Computed values

When the (11-20) surface of MgCdSTe (R3m) (6.5 Å film) is calculated with DFT (PBEsol), the surface energy σ is 0.36 J/m^2.
We ran AM05 on ordered Ge0.5Sn0.5TiO4 (R3m, No. 160) (remark: doubtful: it includes the strain energy of another functional's geometry) and found that its ΔE_mix vs. R3m GeTi3O8 and R3m GeSn3O8 is -11.21 meV per atom.
When MoCrRe2O12 (I4/mmm, No. 139) is calculated with DFT (PBEsol) (remark: doubtful: the cell and its end members may not have kept one structure), the ΔE_mix vs. P4/mmm ReMoO6 and P4/mmm ReCrO6 is -14.84 meV per atom.
When the (311) surface of cubic SrF2 (Fm-3m) (8.8 Å film) is calculated with r2SCAN+D3(BJ)-ATM, the calculated energy band gap is 5.88 eV.
When InTe (P63/mmc) is measured, the band gap is 2.1 eV (film, 1 layer, scanning tunnelling spectroscopy). We ran HSE06@PBE on a 2D sheet of InTe (P63/mmc, No. 194) (2-layer) and found that its calculated energy band gap is 1.43 eV.
In the lab, ZrO2 (tetragonal, P42/nmc) shows a mean surface energy of 0.9 J/m² (powder, nanostructure, surface enthalpy, nanocrystalline, area from XRD crystallite size, oxide melt solution calorimetry). We ran DFT-LDA on the (100) facet of t-ZrO2 (3.6 Å thick) and found that its surface energy σ is 1.22 J/m^2.
When undoped GaLiO2 (orthorhombic, Pna21) is measured, the band gap is 5.6 eV. When F_{O} in alpha-GaLiO2 (R-3m, No. 166) (1 out of 14) is calculated with mBJ, the calculated maximum bandgap in the neighbourhood of the Fermi energy is 5.372 eV and the calculated ε(lowest unoccupied) − ε(highest occupied) is 0.000 eV.
When the (11-20) facet of InCu2ScO4 (P-3m1, No. 164) (6.4 Å thick) is calculated with DFT-LDA, the average nearest-neighbor distance is 1.854 angstrom, the vertical distance between the film's topmost and bottommost nuclei is 4.970 angstrom and the shortest interatomic distance is 1.787 angstrom.
When the (11-20) facet of ordered Cd0.2Zn0.8S (R3m, No. 160) (3.8 Å thick) is calculated with DFT (PBEsol), the ionisation energy is 6.14 eV.
When a 2D sheet of ordered GeSe0.5S0.5 is calculated with r2SCAN meta-GGA, the electron affinity χ is 3.09 eV.
We ran r2SCAN+rVV10 on the (100) facet of GaRu3 (I4/mmm, No. 139) (7.4 Å thick) and found that its WF is 4.91 eV.
We ran r2SCAN meta-GGA on the (11-20) facet of Ge3SSeTe (P3m1, No. 156) (7.9 Å thick) and found that its ionisation energy is 4.87 eV.
When CdZn2Sb2P4 (P-42m, No. 111) is calculated with RPBE, the heat of formation is 0.16 eV per atom.
In the lab, KSbO3 (R-3) shows a = 5.361, c = 18.211 Å (diffraction). We ran DFT (PBE) on ilmenite-type KSbO3 and found that its lattice constant a is 5.480 angstrom, its unit-cell edge length c is 18.59 angstrom, its density is 4.304 g cm⁻³, its average nearest-neighbor distance is 2.146 angstrom and its shortest interatomic distance is 2.029 angstrom.
We ran vdW-DF-cx on V_{C}^{0} (6-fold site) in rhombohedral Al4C3 (biaxially strained by -1.5% in the (0001) plane, supercell of 28 atoms, carbon-rich) (remark: doubtful: it includes the strain energy of another functional's geometry) and found that its E_form is 2.83 eV.
When a neutral As-on-P antisite (site 1 of 3) in a sheet of Si2AsP (36-atom cell) is calculated with HSE03 (remark: doubtful), the ionisation energy is 5.95 eV.
We ran DFT (PBEsol) on the (11-20) facet of hexagonal-diamond Ge (P63/mmc, No. 194) (H-terminated 10.0 Å slab) and found that its excess energy per unit surface area vs. the bulk and free H2 molecules is 0.376 J/m^2.
In the lab, SiO2 (amorphous) shows an ionisation energy of 9.4 eV. When the (110) facet of orthorhombic tridymite (SiO2) (C2221, No. 20) (8.7 Å thick) is calculated with DFT-LDA, the ionisation energy is 8.57 eV.
We ran PET-MAD-S 1.6 (machine-learned potential) on ordered PbGe0.5Si4.5C6 (P3m1, No. 156) and found that its heat of formation is 0.16 eV per atom.
In experiments on AgLi2Ge (R-3m), the volume is 15.20 Å³/atom (150 K, diffraction). We ran PET-OMat-S (machine-learned potential) on AgLi2Ge (Fm-3m, No. 225) and found that its cell volume per atom is 15.3 Å3/atom.
When O_{i}^{0} in Ag3Zn (P63/mmc, No. 194) (cell size N_atoms = 24) is calculated with r2SCAN meta-GGA, the largest displacement of a host atom is 0.307 angstrom.
We ran DFT-LDA on the (110) facet of CsCl-type FeCo (5.9 Å thick) and found that its magnetic moment is 2.22 Bohr magnetons per atom.
When the (11-20) surface of CoAg (P-6m2) (5.4 Å film) is calculated with DFT (PBE), the WF is 4.25 eV.
We ran DFT (PBEsol) on Sn2Zn2GeO8 (C2/m, No. 12) and found that its electron effective mass is 0.28 m0.
We ran PBE+D3(BJ) on a neutral S interstitial in Mo2SSe3 (P3m1) (24-atom cell) and found that its largest displacement of a host atom is 1.482 angstrom.
As measured, FeNaAs (P4/nmm) has a work function of 2.45 eV (on the (001) face, by laser photoemission, on a cleaved crystal). When the (100) facet of FeNaAs (P4/nmm, No. 129) (5.9 Å thick) is calculated with r2SCAN meta-GGA (remark: doubtful), the WF is 3.13 eV.
As measured, Ta3N5 (Cmcm) has a = 3.886, b = 10.212, c = 10.262 Å (diffraction, on the paper's own axes) and a density of 9.85 g/cm³. We ran DFT (PBEsol) on anosovite-type Ta3N5 and found that its lattice constant a is 3.881 angstrom, its b is 10.21 angstrom, its unit-cell edge length c is 10.24 angstrom, its density is 10.03 g cm⁻³, its average nearest-neighbor distance is 1.994 angstrom and its shortest interatomic distance is 1.949 angstrom.
We ran MACE-MPA-0 (machine-learned potential) on the (100) facet of ScLaSi (I4/mmm, No. 139) (6.5 Å thick) and found that its surface energy σ is 1.01 J/m^2.
We ran DFT (PBE) on the (110) facet of TiSiGe (F222, No. 22) (4.2 Å thick) (remark: doubtful) and found that its WF is 3.65 eV.
We ran DFT-LDA on InAlO3 (R3c) and found that its electron effective mass is 0.31 m0.
When the (11-20) facet of Ca2NCl (R-3m, No. 166) (5.4 Å thick) is calculated with HSE06@PBE, the ionisation energy is 3.39 eV.
When ordered BiSbS1.5Se1.5 (Cm, No. 8) is calculated with PET-OMat-S+D3(BJ) (machine-learned potential), the cell volume per atom is 26.1 Å3/atom.